First-principles data

We ran r2SCAN+rVV10 on orthorhombic Te3Y [#63] and found that its heat of formation is -1.08 eV per atom. Experimentally, Cs2Ge3MgSe8 (P212121) has a band gap of 2.04 eV (orthorhombic). When orthorhombic Cs2Ge3MgSe8 [#19] (on the r2SCAN+rVV10 structure) is calculated with B3LYP (remark: it relaxed far from the starting structure), the calculated bandgap energy is 2.80 eV. As measured, Pb2MnO4 (P-421c) has a volume of 14.98 Å³/atom (diffraction). When Pb2MnO4 [P-421c] is calculated with optB88-vdW, the V/N is 15.4 Å³ per atom. When orthorhombic CsTe3TmZn [#63] is calculated with BLYP, the heat of formation is -1.16 eV per atom.